{"formula": "Mg₃LaN₃", "sg": "P6₃/mmc", "xc": "r2SCAN", "total magnetic moment per atom [μB per atom]": 0.00}
{"formula": "La2MgNi3", "sg": "P63/mmc", "xc": "r2SCAN", "total magnetic moment per atom [μB per atom]": 0.00}
{"formula": "Mo₂V₃O₁₃", "sg": "C2/m", "xc": "r2SCAN+U", "total magnetic moment per atom [μB per atom]": 0.00}
{"formula": "triiron tetraselenide", "sg": "P4̄2m", "xc": "r2SCAN", "total magnetic moment per atom [μB per atom]": 0.00, "measured": "Fe3Se4 (C2/m): saturation moment per atom 0.09857 μB (experimental value quoted from Adachi 1961)"}
{"formula": "Mg2Al2Te2S3", "sg": "C2", "xc": "r2SCAN+rVV10", "total magnetic moment per atom [μB per atom]": 0.00}
{"formula": "AlLaTeO₆", "sg": "P3̄1c", "xc": "r2SCAN+rVV10", "total magnetic moment per atom [μB per atom]": 0.00}
{"formula": "Na2MgSnSe4", "sg": "P2/c", "xc": "r2SCAN+rVV10", "total magnetic moment per atom [μB per atom]": 0.00}
{"formula": "CrCuCl₄F", "sg": "C2/c", "xc": "r2SCAN+U", "total magnetic moment per atom [μB per atom]": 0.00}
{"formula": "FeLuF₆", "sg": "R3̄", "xc": "r2SCAN+U", "total magnetic moment per atom [μB per atom]": 0.00}
{"formula": "NbAgCs₂Se₄", "sg": "Fddd", "xc": "PBE", "total magnetic moment per atom [μB per atom]": 0.00}
{"formula": "Tc₂OsCrSr₄O₁₂", "sg": "P4/m", "xc": "r2SCAN+U", "total magnetic moment per atom [μB per atom]": 0.00}
{"formula": "Er2Si2O7", "sg": "C2/m", "xc": "PBE", "remark": "4f moments left out", "total magnetic moment per atom [μB per atom]": 0.00}
{"formula": "MgH₂SO₄F₂", "sg": "P2₁/c", "xc": "HSE06+D3", "total magnetic moment per atom [μB per atom]": 0.00}
{"formula": "CeSi2", "sg": "I41/amd", "xc": "PBE", "total magnetic moment per atom [μB per atom]": 0.00}
{"formula": "Al₂PrCeO₆", "sg": "R32", "xc": "PBE", "remark": "4f moments left out", "total magnetic moment per atom [μB per atom]": 0.10}
{"formula": "Mo₂Cs₃HBr₈", "sg": "Cm", "xc": "r2SCAN+U+rVV10", "total magnetic moment per atom [μB per atom]": 0.00}
{"formula": "BeW₃", "sg": "Pm3̄n", "xc": "PBE", "total magnetic moment per atom [μB per atom]": 0.00}
{"formula": "NiCdFr₂F₆", "sg": "P6₃/mmc", "xc": "r2SCAN+U", "remark": "the magnetic order is undecided", "total magnetic moment per atom [μB per atom]": 0.00}
{"formula": "SnBiO₂Br", "sg": "I4mm", "xc": "r2SCAN+rVV10", "total magnetic moment per atom [μB per atom]": 0.00}
{"formula": "V₄Mn₃Cs₄O₁₅", "sg": "R3", "xc": "r2SCAN+U", "remark": "the magnetic order is undecided", "total magnetic moment per atom [μB per atom]": 0.19}
{"formula": "ScHfSi2", "sg": "Amm2", "xc": "r2SCAN", "total magnetic moment per atom [μB per atom]": 0.00}
{"formula": "Co(IO3)3", "sg": "P63", "xc": "r2SCAN+rVV10", "total magnetic moment per atom [μB per atom]": 0.00}
{"formula": "Ca3InGeI5", "sg": "P3m1", "xc": "optB86b-vdW", "total magnetic moment per atom [μB per atom]": 0.00}
{"formula": "MnNa₂KrI₄", "sg": "I4̄2m", "xc": "r2SCAN", "total magnetic moment per atom [μB per atom]": 0.62}
{"formula": "Cu₃Ba₂O₄Cl₂", "sg": "I4/mmm", "xc": "r2SCAN+rVV10", "total magnetic moment per atom [μB per atom]": 0.00}
{"formula": "La2Zn17", "sg": "R-3m", "xc": "r2SCAN", "total magnetic moment per atom [μB per atom]": 0.00}
{"formula": "NiLaB₄", "sg": "Cmmm", "xc": "r2SCAN", "total magnetic moment per atom [μB per atom]": 0.00}
{"formula": "SiBO₃F", "sg": "R3", "xc": "r2SCAN+rVV10", "total magnetic moment per atom [μB per atom]": 0.00}
{"formula": "AlBeAu₂", "sg": "P2₁", "xc": "PBE", "total magnetic moment per atom [μB per atom]": 0.00}
{"formula": "SrI2", "sg": "Pbcn", "xc": "vdW-DF3-opt2", "total magnetic moment per atom [μB per atom]": 0.00}
{"formula": "GaIrW", "sg": "F4̄3m", "xc": "r2SCAN+D4", "total magnetic moment per atom [μB per atom]": 0.00}
{"formula": "Ti2MoSi2", "sg": "P4/mbm", "xc": "r2SCAN", "total magnetic moment per atom [μB per atom]": 0.00}